Computed values

Within DFT-PBEsol, hexagonal HfSiO₄ (P6₃mc, #186) is found to have a volume per atom of 23 A^3/atom. In experiments on HfSiO4 (I41/amd), the volume is 10.73 Å³/atom (diffraction). Mg5ZnO6 (P2/m) was studied in DFT-r2SCAN, where its calculated minimum direct band gap equals 4.324 eV.